First-principles data

1. Cr₄AgHgSe₈ in F4̄3m, spins tetrahedral: HISS net magnetic moment 0.0 μB per atom
2. RbBeAs in P6₃/mmc, on the lattice of RbBeP: PBEsol bulk modulus 58 GPa
3. ordered InSb₀.₂As₀.₈ in I4/mmm, at 1 GPa: r2SCAN density of states within about 0.2 eV of the Fermi level 0.500 states/eV per atom
4. Li₄OBr₂ in I4/mmm, +2% biaxial strain in the (110) plane: HSE06 calculated band gap 5.9 eV
5. B₅PAs₄ in R3m: GW (G0W0 from r2SCAN) calculated band gap 1.8 eV
6. CrTl in Fd-3m: WC density of states within about 0.2 eV of the Fermi level 0.571 states/eV per atom, mean Fermi velocity 6.339 10⁵ m/s, largest spin moment on one atom 3.405 μB
7. CuAg₅Sn₂ in Pm, -1% uniaxial strain along [001]: PBEsol density of states within about 0.2 eV of the Fermi level 0.263 states/eV per atom
8. Cs₄KCuO₂Se in P4/mmm: HSE06 calculated smallest direct gap 2.093 eV
9. Ru2NiCuAl2 in P4mm: r2SCAN lattice constant a 2.959 Å, lattice constant c 17.25 Å, density 8.322 g/cm³, mean distance to the nearest neighbour 2.526 Å, shortest distance from Ni to its first shell of neighbours 2.465 Å, longest distance from Ni to its first shell of neighbours 2.959 Å
10. O in C2/m, at 1.5 GPa: r2SCAN+D3(BJ) longest distance from O to its first shell of neighbours 1.221 Å, change in volume -6.927 %
11. Ba₂CN₂H₂ in P3̄m1: PBEsol bulk modulus 42 GPa
12. CaB₂Se₄ in Cccm, on the lattice of CaB2S4: HSE06 calculated smallest direct gap 2.003 eV, hole mass (harmonic mean over directions) 0.419 m_e
13. Sb2S2Se in R3m: PET-OMAD-S+D3(BJ) (machine-learned potential) volume 23 Å³ per atom
14. ZnLa₅S₈ in I4̄: r2SCAN density of states within about 0.4 eV of the Fermi level 0.231 states/eV per atom
15. NbPt₂ in Fd3̄m, on the lattice of NbNi2: revTPSS density of states within about 0.2 eV of the Fermi level 0.772 states/eV per atom
16. Ag₂Zn₅Al in Pbam, +3% biaxial strain in the (010) plane: LAK calculated band gap 0.0 eV
17. Sn₂Cd₃Se₂Te₃ in Imm2, on the lattice of Sn2Ge3Se2Te3: HSE06 calculated band gap 0.0 eV
18. C9H7N5 in P-1, at 3 GPa: PBEsol calculated smallest direct gap 3.503 eV
19. C24H12 in P21/c: HSE06+D3(BJ) calculated smallest direct gap 3.195 eV [experimental value: C24H12 (P21/c): optical gap = 2.8 eV (film, 100 nm, electron energy-loss spectroscopy)]
20. MnCN₂ in P6₃/mmc: rMS-RPBEl (remark: not the ground state) net magnetic moment 1.2 μB per atom
21. Cd7S5SeTe in R3m, at 4.5 GPa: PBEsol volume 20 Å³ per atom
22. CuSbS₂ in Pnma, at 3 GPa: optB88-vdW calculated smallest direct gap 1.028 eV [experimental value: CuSbS2 (orthorhombic chalcostibite, Pnma) at ambient pressure: smallest direct gap = 1.41 eV (powder, UV-VIS-NIR diffuse reflectance)]
23. SnSe in P21/m: rVV10 hole mass (harmonic mean over directions) 0.175 m_e [experimental value: SnSe (orthorhombic, distorted NaCl, Pnma): hole mass = 0.15 m_e]
24. Co2NiPtAl4 in Pmm2: r2SCAN (remark: doubtful) bulk modulus 181 GPa
25. Cu5Si in P-62m: PBEsol formation energy -0.1 eV per atom
26. Hf₂S in P6₃/mmc: LDA density of states within about 0.2 eV of the Fermi level 0.452 states/eV per atom
27. VSe in P63/mmc, +2.4% biaxial strain in the (10-10) plane: r2SCAN (remark: not the ground state) volume 20 Å³ per atom [experimental value: unstrained VSe (P63/mmc): volume = 16.59 Å³/atom (diffraction)]
28. Hf₃Pd₂Al₃ in P6̄2m, -1% uniaxial strain along [1-100]: PBEsol density of states within about 0.2 eV of the Fermi level 0.560 states/eV per atom, energy relative to the unstrained cell 0.690 meV/atom, uniaxial stress, positive in tension -0.946 GPa
29. Ta₂Se₃ in P2₁/m, +1.5% biaxial strain in the (100) plane: AM05 density of states within about 0.2 eV of the Fermi level 0.458 states/eV per atom
30. Mn₂AlGaN in P4/mmm: PBEsol elastic constant C33 274.8 GPa, elastic constant C44 46.52 GPa, largest spin moment on one atom 2.287 μB, magnetocrystalline anisotropy (positive for an easy axis) 0.163 meV/atom, magnetocrystalline anisotropy per volume (positive for an easy axis) 2.267 MJ/m³, orbital moment of the most magnetic element 0.003 μB
31. Nb₅Ru in Cmmm: PBEsol calculated band gap 0.0 eV
32. WCo₂Pt in P4/mmm: AM05 bulk modulus 308 GPa